Calculated properties

r2SCAN+rVV10 predicts that MgSiO2(CO3) (P21) has a ΔH$_{f}$ of -2.51 eV atom⁻¹. r2SCAN+rVV10 predicts that Bi$_{2}$WTe$_{5}$ (P1) has a total magnetic moment per atom of 0.00 μB per atom. r2SCAN+rVV10 predicts that Ta$_{7}$BiP (Cm) has an atomic volume of 18.8 Å³ per atom. DFT-r2SCAN gives Zr$_{3}$RuO(011) surface (Cmcm) a surface energy of 1.92 J m⁻². DFT-r2SCAN predicts that Fe3C4H6S3 (C2/m) has a ρ of 2.31 g cm⁻³, an energy relative to competing phases of 38 meV/atom and an E$_{coh}$ of 4.50 eV atom⁻¹. DFT-r2SCAN gives Sc$_{3}$N (I4/mmm) (remark: the magnetic order is undecided) a maximum local magnetic moment of 0.61 μB, a magnetization of 0.28 T, a modulus of the electron spin polarization P(E$_{F}$) of 32 % and a min(E$_{non}$-FM) − E$_{FM}$ of 0.0 meV per magnetic atom. r2SCAN+U gives LaMnRhO$_{4}$ (P2$_{1}$/c) a total magnetic moment per atom of 0.00 μB per atom. r2SCAN+rVV10 gives Y$_{2}$CoSe$_{2}$F$_{4}$ (Pm) an atomic volume of 15.7 Å³ per atom. r2SCAN+U gives NiCoIr$_{2}$O$_{6}$ (Pmn2$_{1}$) a maximum local magnetic moment of 2.45 μB, a magnetization of 0.03 T, a modulus of the electron spin polarization P(E$_{F}$) of 1 % and a min(E$_{non}$-FM) − E$_{FM}$ of -59 meV per magnetic atom. r2SCAN+rVV10 predicts that SnO$_{2}$(N$_{2}$O$_{4}$) (P2$_{1}$) has a total magnetic moment per atom of 0.00 μB per atom. DFT-HSE06 predicts that Ga$_{2}$Se$_{2}$S (Cc) has a theoretical electronic band gap of 2.72 eV. DFT-r2SCAN gives YW$_{4}$B (I$\bar{4}$m2) a total magnetic moment per atom of 0.00 μB per atom. DFT-r2SCAN predicts that V3Mn2Fe (Pm) (remark: the magnetic order is undecided) has a maximum local magnetic moment of 3.03 μB, a magnetization of 0.35 T and a modulus of the electron spin polarization P(E$_{F}$) of 2 %. DFT-HSE06 gives Ag2SeO2 (P213) (no spin) a ΔH$_{f}$ of -0.37 eV atom⁻¹. DFT-r2SCAN predicts that V2GaC (P63/mmc) has an atomic volume of 11.8 Å³ per atom. DFT-HSE06 predicts that MgZnScAlS$_{5}$ (Pm) has a theoretical smallest direct gap of 2.63 eV. DFT-r2SCAN gives ZrWN2 (P21/m) a ρ of 11.43 g cm⁻³, an E$_{coh}$ of 6.77 eV atom⁻¹ and a density of states at the Fermi level of 0.39 per eV per atom. DFT-HSE06 predicts that BiRhO$_{3}$ (R3c) has a theoretical smallest direct gap of 2.36 eV. PBEsol+U+V predicts that MgOs$_{2}$O$_{6}$ (P321) (element: Os) has a mean U_LR of 4.75 eV, an average intersite interaction V with the ligands from linear-response theory of 1.30 eV and a d-state share of the valence band edge calculated with PBEsol+U+V of 28 %. r2SCAN+rVV10 gives lithium tetraiodogallate(010) surface (P2$_{1}$/c) a surface energy of 0.13 J m⁻². r2SCAN+rVV10 gives KVH$_{3}$(100) surface (Pm$\bar{3}$m) a surface energy of 0.77 J m⁻². r2SCAN+U gives SrBiFe$_{3}$O$_{7}$ (P2$_{1}$) a bulk modulus B of 82 GPa. DFT-r2SCAN predicts that Mn$_{2}$Au$_{3}$Si (Fd$\bar{3}$m) has a ΔH$_{f}$ of -0.07 eV atom⁻¹. DFT-r2SCAN gives W9C (Amm2) an atomic volume of 14.9 Å³ per atom. DFT-r2SCAN predicts that Al$_{3}$VO$_{7}$(3$\bar{2}$$\bar{1}$2) surface (R3) (remark: may be polar) has a surface energy of 1.35 J m⁻². DFT-r2SCAN predicts that NaSr2AsI2 (Pmmn) has a ρ of 4.12 g cm⁻³ and an E$_{coh}$ of 3.28 eV atom⁻¹. r2SCAN+rVV10 gives SnNbF6 (P-1) a ΔH$_{f}$ of -2.89 eV atom⁻¹. Measurements on BaGe2P2 (P42mc) find a volume of 24.66 Å³/atom (diffraction). DFT-r2SCAN predicts that BaGe$_{2}$P$_{2}$ (P4$_{2}$mc) has an atomic volume of 25.1 Å³ per atom. DFT-HSE06 predicts that Fe2ScIrO6 (P-3m1) has a theoretical electronic band gap of 1.25 eV. Experimentally, ZnSc2Se4 (Fd-3m) has a band gap of 1.35 eV (powder, diffuse reflectance). G0W0 with spin-orbit coupling gives ZnSc$_{2}$Se$_{4}$ spinel a theoretical electronic band gap of 1.40 eV. r2SCAN+U+rVV10 predicts that Co2HfSnO6 (R3) has a ρ of 7.44 g cm⁻³ and an energy relative to competing phases of 79 meV/atom. DFT-r2SCAN gives W$_{6}$Ge (C2/m) (NM calculation) a ρ of 16.86 g cm⁻³, an E$_{coh}$ of 7.29 eV atom⁻¹ and a density of states at the Fermi level of 0.36 per eV per atom.